Task: estimate the DFT (PBEsol) result for ordered Sr$_{0.75}$Ca$_{0.25}$S (space group Pm$\bar{3}$m, No. 221).
Answer: average volume per atom 25.6 Å^3/atom

Q: What does DFT (PBEsol) give for N$_5$PSr$_9$ (space group Cm, No. 8)?
A: The transverse elastic wave velocity in the polycrystal is 2.058 km s⁻¹ and the Debye temperature derived from elastic moduli is 242.3 K.

Q: What does PET-OMAD-S (machine-learned potential) give for ordered AgGa$_{1.5}$Al$_{1.5}$ (space group R32, No. 155)?
A: The shear modulus (VRH average) is 13.68 GPa, the E$_{VRH}$ is 38.59 GPa, the elastic stiffness coefficient c$_{11}$ is 90.93 GPa, the elastic stiffness coefficient c$_{12}$ is 60.53 GPa, the elastic stiffness coefficient c$_{13}$ is 64.96 GPa and the elastic stiffness coefficient c$_{33}$ is 84.85 GPa.

Task: estimate the DFT (PBEsol) result for akimotoite (magnesium metasilicate) (space group R$\bar{3}$, No. 148) (uniaxially strained by -0.75% along [1$\bar{1}$00]) (remark: without LO-TO splitting).
Answer: highest-frequency Γ mode without LO–TO splitting 778 1/cm
Experimentally, unstrained MgSiO3 (R-3) has a highest zone-centre phonon of 802 cm⁻¹ (powder, 293 K, Raman spectroscopy).

Task: estimate the DFT (PBEsol) result for cadmium monosulfide (CdS) (space group R3m, No. 160) (remark: without LO-TO splitting).
Answer: highest-frequency Γ mode without LO–TO splitting 296 1/cm
When CdS (F-43m) is measured, the highest zone-centre phonon is 246 cm⁻¹ (film, 4.1 nm, 100 K, in situ resonant Raman).

Task: estimate the DFT (r2SCAN) result for Pb4GeSn3 (space group Amm2).
Answer: D(E) averaged from about 0.2 eV below to about 0.2 eV above E$_F$ 0.168 states/eV per atom

Task: estimate the DFT (PBEsol) result for MgO$_6$SrTi$_2$ (space group Fm$\bar{3}$m, No. 225).
Answer: direction-averaged optical dielectric constant 6.405, long-wavelength refractive index n$_∞$ averaged over polarisation directions 2.531 and birefringence Δn (n$_e$ − n$_o$) 0.000

Q: What does rigid-ion Morse (force field) give for Ruddlesden-Popper Ba2SnO4 (space group I4/mmm) (+2% uniaxial strain along [110], other dimensions held)?
A: The E$_{strained}$ − E$_{unstrained}$ is 3.821 meV per atom and the uniaxial stress (tension positive) is 3.644 GPa.

Q: What does SevenNet-l3i5 (machine-learned potential) give for HfMoSi2C4 (space group P3m1) (+1% biaxial strain in the (0001) plane)?
A: The lowest ω$_{opt}$(Γ) (< 0 if imaginary) is 58.30 1/cm.

Q: What does DFT (PBEsol) give for F$_6$GaV (space group R$\bar{3}$, No. 148)?
A: The K$_0$ is 33 GPa.

Q: What does evGW0@PBEsol give for 2H-gallium monophosphide (at 1 GPa)?
A: The calculated E$_g$^dir is 2.305 eV.
In experiments on GaP (P63mc), the band gap is 2.19 eV (nanostructure, film, 10 K, photoluminescence excitation).

Q: What does r2SCAN+D3(BJ) give for PtZnC4N4 (space group P42/mcm)?
A: The static ε$_r$ is 3.4.

Task: estimate the TASK result for Cl$_4$I$_2$InNa$_3$ (space group P$\bar{1}$, No. 2) (+3% (001) biaxial strain).
Answer: calculated E$_g$^dir 3.377 eV

Q: What does rVV10 give for AgLaPt (space group P4/nmm, No. 129) (in the unit cell of MgLaPt)?
A: The D(E) averaged from about 0.2 eV below to about 0.2 eV above E$_F$ is 0.486 states/eV per atom.

Q: What does DFT (PBEsol) give for double perovskite Sr2AlTaO6 (space group Fm-3m)?
A: The shear modulus (VRH average) is 114.7 GPa, the E$_{VRH}$ is 284.9 GPa, the elastic stiffness coefficient c$_{11}$ is 322.7 GPa, the elastic stiffness coefficient c$_{12}$ is 114.1 GPa, the elastic stiffness coefficient c$_{44}$ is 122.2 GPa and the Poisson's ratio (Hill) is 0.241.

Q: What does DFT (PBEsol) give for In$_2$STe$_2$ (space group Imm2, No. 44)?
A: The average volume per atom is 31.8 Å^3/atom.